Calculated properties

Compound; Symmetry; System; Theory; Remark; Net moment [μB/atom]; experimental value
PuPt2Si2; P4/nmm; -; vdW-DF2; not the ground state; 1.05; -
L21 TaCo₂Al; -; +0.5% (001) biaxial strain; PBEsol+SOC; doubtful: the smearing may have much effect on the result; 0.48; unstrained TaCo2Al (Fm-3m): saturation moment per atom = 0.375 μB
calcium iron nitride (Ca₂FeN₂); C2/m, monoclinic; -; LDA; not the ground state; 0.37; -
silver molybdenum bromide (Ag₂MoBr₆); R3̄, rhombohedral; [112̄0] axis strained uniaxially by -0.5%; r2SCAN+rVV10; -; 0.22; -
Ni₅Cu₇ intermetallic; Cmmm, orthorhombic; -; HSE12s; -; 0.41; -
IrNi4; Immm; -; TASK; -; 0.75; -
Ni₈FeCo intermetallic; Cmmm, orthorhombic; at the lattice parameters of Rh₈FeCo; r2SCAN; -; 1.13; -
chromium titanium nitride (CrTiN₂); Cm, monoclinic; -; OFR2; -; 0.00; -
Mn3GeSn2; P6/mmm; spins alternating (0001) planes; optB88-vdW; -; 0.00; -
Co₄Ga₃Sn intermetallic; R3̄m, rhombohedral; -; MVS; -; 0.27; -
FeMn₃Pd₃ intermetallic; P1, triclinic; -; HSE06; -; 0.00; -
C1b NiMnSb; -; +1.5% (001) biaxial strain; PBEsol; -; 1.33; unstrained NiMnSb (C1_b half-Heusler, F-43m): saturation moment per atom = 1.33 μB
Fe6CoSi; P4/mmm; +1.5% biaxial strain in the (110) plane, other dimensions held; PBEsol; -; 1.81; -
Hf3CrN4; R-3m; -; r2SCAN; -; 0.27; -
CrAl; Fd-3m; -; r2SCAN+rVV10; -; 0.00; -
calcium chromium oxide (CaCrO₂); P4/mmm, tetragonal; at the lattice parameters of CaCuO₂; SCAN; -; 0.80; -
LaCoPb intermetallic; P4/nmm, tetragonal; -; WC; -; 0.28; -
As1 Te1 U1; P4/nmm, tetragonal; +3% (001) biaxial strain; MS0; -; 0.80; unstrained As1 Te1 U1 (I4/mmm): saturation moment per atom = 0.43 μB (magnetization)
CoPt₅ intermetallic; P4/mmm, tetragonal; -; BEEF-vdW; -; 0.58; -
sodium chromium hydride (Na₃CrH₆); C2/m, monoclinic; -1.5% equibiaxial strain in (001), other strain components zero; HSE06; -; 0.30; -
FeNi₅ intermetallic; Pmmm, orthorhombic; shear strain of +2.25% between the [001] and [010] directions; LDA; -; 0.94; -
hafnium iron boride (HfFe₂B₂); I4/mmm, tetragonal; +1.5% (001) biaxial strain; mBEEF; -; 0.00; -
neptunium selenide (Np₂Se₅); P4₂/nmc, tetragonal; -; HSE06; doubtful: the k-mesh, or the interpolation on it, may be too coarse; 1.04; -
C2 Cr1 N2 V3; P6̄m2, hexagonal; -; r2SCAN; -; 0.36; -
CrZn₁₂ intermetallic; Im3̄, cubic; at the lattice parameters of CrAl₁₂; HSE12s; -; 0.32; -
lithium lanthanum ruthenium oxide (LiLa₂RuO₆); C2/m, monoclinic; -3.6% (001) biaxial strain; optB88-vdW; -; 0.30; -
Hf₂MnCo₃ intermetallic; R3̄m, rhombohedral; -1% (0001) biaxial strain; LDA; -; 0.28; -
Na2CoNiO4; C2/m; -; PBEsol; -; 0.12; -
HfCoPdIn intermetallic; P4̄3m, cubic; -; LDA; doubtful; 0.16; -
CrAs2; Pnn2; at 7.5 GPa; HSE06; -; 0.00; -
sodium cadmium manganese chloride (Na₂CdMnCl₆); R3, rhombohedral; -; HSE06; -; 0.50; -
PtNO2F6; Cmmm; -; rev-vdW-DF2; -; 0.10; -